Simulation summary

With r2SCAN meta-GGA, we obtain for δ-Al3Ni2 in P-3m1 (-3% uniaxial strain along [11-20], other dimensions held) (remark: without LO-TO splitting) an ω_max(Γ) of 407 cm^-1. With DFT (PBEsol), we obtain for BGaN2 in Pmc2_1, No. 26 a calculated E_gap of 3.50 eV. Calculations on chalcopyrite AgSe2Tl (under biaxial strain of -2.25% in the (100) plane) with PET-OMAD-S (machine-learned potential) yield a V/N of 28.0 Å3/atom. Measurements on unstrained AgSe2Tl (P-31m) find a volume of 28.01 Å³/atom (diffraction). Calculations on Cd6Zn2SSe7 in P3m1 (+4.5% biaxial strain in the (0001) plane) with HSE06 hybrid DFT yield a calculated E_gap of 1.53 eV. With r2SCAN meta-GGA, we obtain for BaCuSn2Ge in I4mm an enthalpy of formation of -0.39 eV per atom. With r2SCAN+D3(BJ)-ATM, we obtain for CCsFO3Sr in P-6m2, No. 187 (under biaxial strain of +0.75% in the (11-20) plane) a static relative permittivity of 6.5. Calculations on Au2LaZn2 in I4/mmm, No. 139 (+1% uniaxial strain parallel to [001]) with HISS+SOC yield a calculated E_gap of 0.00 eV. Calculations on SrCa2PbSe4 in P2/m with DFT (PBEsol) (remark: doubtful) yield an average electron effective mass of 0.43 m_e. Calculations on Ba2Sr2Zn4Si3Ge in I4mm with DFT (PBEsol) yield a V/N of 23.7 Å3/atom. With M05, we obtain for Mo3S6Te2W in P3m1, No. 156 (under biaxial strain of -1.2% in the (0001) plane) a calculated E_gap of 1.72 eV. With r2SCAN meta-GGA, we obtain for Au8HfScZn2 in P-1, No. 2 (external pressure of 4.5 GPa) a lattice parameter a of 4.965 Å, a unit cell dimension b of 6.910 Å, a c of 7.052 Å, a mass density of 15.78 g/cm^3, a mean NN distance of 2.745 Å and a minimum first-shell coordination distance d_min of Zn of 2.670 Å. With BEEF-vdW, we obtain for Zr3STe3Se2 in P1 a DOS within ~0.2 eV of EF of 0.097 states/eV per atom. With r2SCAN meta-GGA, we obtain for chalcopyrite AgAlSe2 in I-42d, No. 122 (+2% uniaxial strain parallel to [001]) a lattice parameter a of 5.955 Å, a c of 11.15 Å, a mass density of 4.918 g/cm^3, a mean NN distance of 2.466 Å, a minimum first-shell coordination distance d_min of Ag of 2.662 Å and a maximum first-shell Ag–neighbour separation r_max of 2.662 Å. Experimentally, unstrained AgAlSe2 (chalcopyrite, I-42d) has a = 5.968, c = 10.77 Å (298 K) and a density of 5.07 g/cm³ (X-ray). With HSE06 hybrid DFT, we obtain for F6LiTlZr in P312, No. 149 (under biaxial strain of +3% in the (0001) plane) a calculated direct gap Eg,dir of 6.919 eV. Calculations on CSi in P-6m2, No. 187 (external pressure of 3 GPa) with LDA (VWN) yield a calculated E_gap of 1.41 eV. Experimentally, CSi (4H, P63mc) at ambient pressure has a band gap of 3.26 eV (indirect). Calculations on BaCu2HfS4 in I222, No. 23 with SCAN (remark: doubtful: it includes the strain energy of another functional's geometry) yield an enthalpy of formation of -1.36 eV per atom. Calculations on YSc4AlN6 in P-3m1 with r2SCAN meta-GGA (remark: without LO-TO splitting) yield an ω_max(Γ) of 688 cm^-1. With r2SCAN meta-GGA, we obtain for Ca2MgVO4 in Cmmm (remark: not the ground state) an average electron effective mass of 0.36 m_e. Calculations on CdMgSe2Te4Zn4 in C222, No. 21 with AM05 yield a calculated direct gap Eg,dir of 1.098 eV. With r2SCAN meta-GGA, we obtain for BaLa2O2 in I4/mmm (on the lattice of BaY2O2) a softest optical mode frequency at q = 0 (negative if unstable) of -28.62 cm^-1. With DFT-LDA, we obtain for C15 Cr2Ti (remark: without LO-TO splitting) an ω_max(Γ) of 443 cm^-1. With PET-OMat-S (machine-learned potential), we obtain for AuLaNaP in F-43m, No. 216 a V/N of 23.4 Å3/atom. With HSE06+D3(BJ), we obtain for NbTe2 in R3m, No. 160 a V/N of 24.2 Å3/atom. As measured, NbTe2 (C2/m) has a volume of 26.20 Å³/atom (diffraction). With PBE0, we obtain for zinc-blende SiGe in F-43m (+2.25% uniaxial strain along [110], other dimensions held) a calculated direct gap Eg,dir of 2.984 eV. Calculations on wurtzite InSb in P63mc (+3% shear strain between [0001] and [1-100]) with TPSS yield an energy relative to the unstrained structure of 1.540 meV per atom and a shear stress τ of 0.464 GPa. Calculations on Mn2Sb2Yb in P-3m1, No. 164 with HSE06 hybrid DFT yield a V/N of 27.1 Å3/atom. Measurements on it find a volume of 26.35 Å³/atom (diffraction). With r2SCAN meta-GGA, we obtain for P4SiSnZn2 in I-4, No. 82 a directional harmonic mean hole mass ⟨1/mh*⟩⁻¹ of 0.256 m_e. With MS-B86bl, we obtain for D019 Fe3Ga (under biaxial strain of +0.8% in the (10-10) plane) a V/N of 12.1 Å3/atom. In experiments on unstrained Fe3Ga (Pm-3m), the volume is 12.45 Å³/atom (diffraction). With r2SCAN meta-GGA, we obtain for EuGe2-type CaSi2 a lattice parameter a of 3.880 Å, a c of 4.934 Å, a mass density of 2.484 g/cm^3, a mean NN distance of 2.607 Å and an average distance between Ca and its 6 nearest neighbours of 3.034 Å. As measured, it has a = 3.85, c = 5.2 Å (diffraction). As measured, CaSi2 (R-3m) has a density of 2.5 g/cm³ (298 K). Calculations on CrSi2 in Fddd, No. 70 (under biaxial strain of +3% in the (001) plane) with GAM (remark: without LO-TO splitting) yield an ω_max(Γ) of 568 cm^-1. As measured, unstrained CrSi2 (P6422) has a highest zone-centre phonon of 456 cm⁻¹ (single crystal, 295 K, circularly polarised Raman). Calculations on CsF4MgRb in I4mm, No. 107 with r2SCAN+D3(BJ) yield a calculated E_gap of 7.16 eV. Calculations on Co3NiSi6V2 in Fmm2, No. 42 with r2SCAN meta-GGA yield an average distance between Ni and its 8 nearest neighbours of 2.344 Å.